Compound	Symmetry	System	Functional	Mean atomic volume [Å³/atom]	expt.
MgAgAs-type HfNiSn	-	-	GGA-PBE	19.1	volume 18.77 Å³/atom (diffraction)
tetragonal ScAlP2	P-4m2	-	GGA-PBEsol	22.9	-
IrO2	P42/mnm	+2.4% biaxial strain in the (001) plane	SevenNet-l3i5 (machine-learned potential)	11.3	unstrained IrO2 (P42/mnm): volume 10.68 Å³/atom (diffraction)
B2 MgAu	Pm-3m	-	EAM (force field)	19.1	volume 17.31 Å³/atom (diffraction)
tetragonal TiH2	-	-	GGA-PBEsol	7.0	volume 7.25 Å³/atom (diffraction)
zincblende CdSe	-	-1.6% uniaxial strain along [001]	rSCAN	28.7	unstrained CdSe (P63mc): volume 28.05 Å³/atom (diffraction)
famatinite InGa3As4	-	-	GGA-PBEsol	24.0	-
ZrSiS	P4/nmm	-	PET-OMAD-S (machine-learned potential)	16.6	volume 16.95 Å³/atom (diffraction)
cubic Ta3InC	Pm-3m	-	rev-vdW-DF2	16.2	-
cubic Be4Te3S	P-43m	-	rSCAN	20.4	-
CsK3Cl4	Pm-3m	-	GGA-PBE	35.8	-
rocksalt NaF	-	-	GGA-PBEsol	12.5	volume 12.44 Å³/atom (303 K, diffraction)